{"formula": "scandium cobalt germanide (Sc₅Co₄Ge)", "sg": "P4/mmm, No. 123", "xc": "LDA", "remark": "doubtful; without LO-TO splitting", "ω_max(Γ) [cm⁻¹]": 321}
{"formula": "Hg₃BeSTe₃", "sg": "Amm2, No. 38", "xc": "PBEsol", "formation energy per atom [eV atom⁻¹]": -0.18}
{"formula": "Cu3AsS4", "sg": "P-43m", "xc": "AM05", "density of electronic states g(E) within roughly 0.2 eV on either side of the Fermi level [states/eV per atom]": 0.290}
{"formula": "Fe", "sg": "Fm3̄m, No. 225", "case": "+1.5% axial strain along [111] at fixed cross-section", "xc": "r2SCAN", "remark": "doubtful", "total magnetic moment per atom [Bohr magnetons per atom]": 2.86, "measured": "unstrained Fe (cubic): saturation moment per atom 2.22 μB (low temperature)"}
{"formula": "HfTi4S10", "sg": "P-3m1", "case": "-1.5% biaxial strain in the (0001) plane", "xc": "rev-vdW-DF2", "density of electronic states g(E) within roughly 0.4 eV on either side of the Fermi level [states/eV per atom]": 0.221, "energy relative to the unstrained structure [meV atom⁻¹]": 4.561, "average in-plane stress (σxx + σyy)/2 (tensile > 0) [GPa]": -2.450}
{"formula": "tantalum oxide (Ta₂O₅)", "sg": "Cmmm, No. 65", "xc": "HSE06", "longest Ta bond length in the first coordination shell [Å]": 2.198}
{"formula": "VTiNbS6", "sg": "R3", "xc": "rev-vdW-DF2", "total magnetic moment per atom [Bohr magnetons per atom]": 0.12}
{"formula": "potassium cobalt oxide (KCoO₂)", "sg": "P6₃/mmc, No. 194", "xc": "AM05", "formation energy per atom [eV atom⁻¹]": -1.27}
{"formula": "intermetallic Ta₂Ni₇", "sg": "C2/m, No. 12", "xc": "PBEsol", "atomic volume [Å³ per atom]": 11.7}
{"formula": "C₈H₆N₂O₂Se₄", "sg": "P1̄, No. 2", "case": "(100) biaxial strain, ε = +0.8%", "xc": "rVV10", "remark": "doubtful", "electron band mass [mₑ]": 0.73}
{"formula": "thallium calcium lead bromide (Tl₂CaPbBr₆)", "sg": "Fm3̄m, No. 225", "xc": "r2SCAN", "theoretical lowest direct bandgap [eV]": 3.483}
{"formula": "Zr4ZnCdN", "sg": "P-1", "xc": "HSE06", "atomic volume [Å³ per atom]": 18.7}
{"formula": "InLaTeSe", "sg": "Pm, No. 6", "case": "cell parameters taken from LaAlTeSe", "xc": "M06-HF", "remark": "doubtful: a control may not isolate what it is meant to, or may not be quite as described", "theoretical lowest direct bandgap [eV]": 4.910}
{"formula": "RbHgBr3", "sg": "Pm-3m", "case": "on the lattice of CsHgBr3", "xc": "r2SCAN", "theoretical energy band gap [eV]": 0.00}
{"formula": "cubic SnO₂", "sg": "Pa3̄, No. 205", "xc": "r2SCAN", "electron band mass [mₑ]": 0.17, "measured": "SnO2 (P42/mnm): electron mass 0.3 m_e (density-of-states)"}
{"formula": "Sr4Bi2Se", "sg": "I4/mmm", "xc": "HSE06", "formation energy per atom [eV atom⁻¹]": -1.25}
{"formula": "Fe5Co3", "sg": "I4/mmm", "xc": "HSE06", "density of electronic states g(E) within roughly 0.2 eV on either side of the Fermi level [states/eV per atom]": 0.294, "spin polarization P close to the Fermi level [%]": -25.24, "largest atomic spin magnetic moment [μ_B]": 3.249}
{"formula": "HgAg₂GeSe₂Te₂", "sg": "Ama2, No. 40", "xc": "HSE06", "remark": "doubtful: it includes the strain energy of another functional's geometry", "energy relative to the Fmm2 ordering [meV atom⁻¹]": 86.55}
{"formula": "magnesium indium tin nitride (MgIn₂SnN₄)", "sg": "I4̄2m, No. 121", "case": "cell parameters taken from MgIn₂GeN₄", "xc": "r2SCAN", "Voigt–Reuss–Hill shear modulus [GPa]": 52.27, "VRH Young's modulus [GPa]": 143.8, "elastic stiffness constant C11 [GPa]": 235.6, "elastic stiffness constant C12 [GPa]": 170.2, "elastic stiffness constant C13 [GPa]": 179.1}
{"formula": "NbCo2B4", "sg": "Immm", "xc": "PET-OMat-S (machine-learned potential)", "formation energy per atom [eV atom⁻¹]": -0.50}
{"formula": "CsMg3CdP3", "sg": "Pmm2", "case": "on the lattice of CsMg3CdAs3", "xc": "PBEsol", "theoretical energy band gap [eV]": 1.26}
{"formula": "intermetallic TaTiRu₂", "sg": "Pmma, No. 51", "xc": "OFR2", "density of electronic states g(E) within roughly 0.2 eV on either side of the Fermi level [states/eV per atom]": 0.616}
{"formula": "Co2O3", "sg": "Ia-3", "case": "on the lattice of Mn2O3", "xc": "r2SCAN", "⟨dNN⟩ [Å]": 1.918, "mean distance between the cobalt site and the 6 closest atoms [Å]": 2.026}
{"formula": "C₁₂H₁₆Cl₂AuN₄O₈", "sg": "P1̄, No. 2", "xc": "HSE06+D3(BJ)", "formation energy per atom [eV atom⁻¹]": -0.09}
{"formula": "copper manganese oxide (CuMnO₂)", "sg": "P1̄, No. 2", "case": "ε_[100] = -1%, uniaxial", "xc": "PET-OMat-S (machine-learned potential)", "atomic volume [Å³ per atom]": 12.1, "measured": "unstrained CuMnO2 (C2/m): volume 11.38 Å³/atom (diffraction)"}
{"formula": "Ti2WGe2", "sg": "P4/mbm", "xc": "PBEsol", "elastic stiffness constant C33 [GPa]": 239.4, "elastic stiffness constant C44 [GPa]": 123.1, "polycrystalline Poisson's ratio ν (Hill average)": 0.273, "longitudinal sound velocity vl (polycrystalline) [km s⁻¹]": 5.755, "shear sound speed (polycrystalline) [km s⁻¹]": 3.214, "θD from elastic constants [K]": 430.2}
{"formula": "CdCu₂GeS₄", "sg": "Fmm2, No. 42", "xc": "SCAN0", "theoretical energy band gap [eV]": 2.57, "measured": "CdCu2GeS4 (orthorhombic wurtzite-like, Pmn21): band gap 2.05 eV (quoted from earlier experiment)"}
{"formula": "TiZr₄C₂Se", "sg": "P6̄m2, No. 187", "xc": "r2SCAN", "bulk modulus B [GPa]": 135}
{"formula": "Ga₂HgTe₂Se₂", "sg": "P1, No. 1", "xc": "HSE03", "theoretical lowest direct bandgap [eV]": 1.366, "mh* (harmonic average over directions) [mₑ]": 0.267}
{"formula": "intermetallic Co₂Pb₅", "sg": "R3̄m, No. 166", "xc": "HSE06", "theoretical energy band gap [eV]": 0.00}
{"formula": "Mn₂Mg₂S₃Se", "sg": "C2/m, No. 12", "xc": "LDA", "theoretical energy band gap [eV]": 0.75}
{"formula": "CsRbSb2O5", "sg": "P1", "xc": "DD-r2SCANH", "theoretical energy band gap [eV]": 5.78}